DFT results

Compound & Space group & System & measured & Theory & Remark & E$_{form}$ [eV per atom] \\
\hline
ordered Hf$_{0.5}$Zr$_{0.5}$PdAl & P$\bar{6}$2m & - & - & GGA-PBE & doubtful: it includes the strain energy of another functional's geometry & -0.7 \\
AgCuI$_{2}$ & P3m1 & - & - & GGA-PBEsol & - & -0.3 \\
LaLu$_{3}$O$_{6}$ & P3m1 & - & - & GGA-PBE & doubtful: it includes the strain energy of another functional's geometry & -3.4 \\
ZrTaIrZn & P4mm & - & - & rev-vdW-DF2 & doubtful: it includes the strain energy of another functional's geometry & -0.3 \\
ordered AlSb$_{0.6}$As$_{0.4}$ & I$\bar{4}$m2 & - & - & PET-MAD-S 1.6 (machine-learned potential) & - & -0.4 \\
Al$_{2}$NP & P3m1 & - & - & SevenNet-l3i5 (machine-learned potential) & doubtful: it includes the strain energy of another functional's geometry & -0.6 \\
M'-YTaO$_{4}$ & - & - & formation enthalpy -2067 kJ/mol, or -3.571 eV/atom (M' monoclinic, powder, 298 K, oxide melt solution calorimetry with literature oxide enthalpies) & SevenNet-l3i5 (machine-learned potential) & - & -3.3 \\
CuCo2Ni & P-6m2 & - & - & GGA-PBEsol & - & 0.1 \\
Fe$_{2}$MnPt$_{3}$Ni$_{2}$ & Pmmm & - & - & GGA-PBE & not the ground state; doubtful: it includes the strain energy of another functional's geometry & -0.2 \\
Ti$_{3}$Mo$_{3}$Si$_{4}$ & Amm2 & - & - & GGA-PBE & - & -0.6 \\
InGa$_{2}$P$_{2}$Sb & P3m1 & - & - & GGA-PBE & - & -0.2 \\
Sm$_{2}$Co$_{7}$AsP$_{3}$ & Pmn2$_{1}$ & - & - & GGA-PBE & - & -0.8 \\
Li$_{4}$AgCuBi$_{2}$ & R3m & - & - & GGA-PBE & - & -0.3 \\
ordered In$_{0.75}$Al$_{0.25}$P$_{0.25}$Sb$_{0.75}$ & R3m & - & - & GGA-PBEsol & - & 0.0 \\
CaPbHf$_{2}$O$_{6}$ & P4/mmm & - & - & GGA-PBE & doubtful: it includes the strain energy of another functional's geometry & -2.9 \\
GaAl$_{2}$N$_{3}$ & P3m1 & P3m1 order with 33% unlike pairs & - & PBEsol+D3 & doubtful: it includes the strain energy of another functional's geometry & -1.2 \\
NbAs & Fm$\bar{3}$m & - & - & GGA-PBEsol & - & -0.3 \\
Au$_{3}$Ga & Pm$\bar{3}$m & - & - & GGA-PBEsol & - & -0.1 \\
NaHgP & P6$_{3}$mc & - & - & BLYP & - & -0.4 \\
V$_{4}$C & Pm$\bar{3}$m & - & - & GGA-PBE & - & -0.1 \\
PbIn & R$\bar{3}$m & - & PbIn (alloy, Fm-3m): formation enthalpy 2.594 kJ/mol (315 K, liquid tin solution calorimetry) & PET-OMAD-S (machine-learned potential) & - & 0.0 \\
CoNi$_{3}$Si$_{8}$ & Imma & - & - & rev-vdW-DF2 & doubtful: it includes the strain energy of another functional's geometry & -0.4 \\
MoP & Fm-3m & - & - & GGA-PBEsol & - & -0.1 \\
ordered W$_{0.5}$Mo$_{0.5}$N & P6$_{3}$/mmc & - & - & PET-OMAD-S (machine-learned potential) & - & -0.5 \\